Calculated properties

Task: estimate the PBEsol result for the Sc_Al^× defect in ordered Sc0.75Al0.25N [No. 166] (calculated in a cell of 32 atoms).
Answer: mean outward shift of the defect site's first shell of neighbours 0.065 Å and largest shift of a host atom 0.068 Å

Task: estimate the PBE0@PBE result for the (110) cubic K2SiF6 surface [No. 225] (slab thickness = 11.5 Å).
Answer: theoretical smallest direct gap 9.758 eV
In the lab, bulk K2SiF6 (Fm-3m) shows an optical gap of 9.6 eV (powder, 7.3 K, exciton peak in synchrotron VUV luminescence excitation spectrum).

Q: What does PBEsol give for the (11-20) surface of HfZr3 [P-6m2] (9.5 Å film)?
A: The theoretical band gap is 0.0 eV.

Task: estimate the HSE06@PBE result for the (100) surface of SnCd2F6 [I4/mmm] (5.9 Å film).
Answer: ionization potential 6.7 eV

Q: What does SevenNet-0 (machine-learned potential) give for the (010) AlScInYN4 surface [No. 8] (slab thickness = 8.8 Å)?
A: The surface energy is 1.0 J/m².

Task: estimate the rVV10 result for ZrHfSe2Te2 [No. 10].
Answer: volume 29 Å³ per atom

Q: What does LDA give for Hg substituting for Ga in GaAlB2N4 [P3m1] (1 in 4) (remark: doubtful)?
A: The net spin moment of the cell is 0.002 μB and the largest spin moment on one atom is 0.000 μB.

Task: estimate the r2SCAN result for Fe substituting for Ni in PtNiCuAl3 [R3m] (1 in 4).
Answer: density of states within about 0.4 eV of the Fermi level 0.460 states/eV per atom, spin polarisation near the Fermi level -11.11 %, net spin moment of the cell 3.673 μB and largest spin moment on one atom 3.183 μB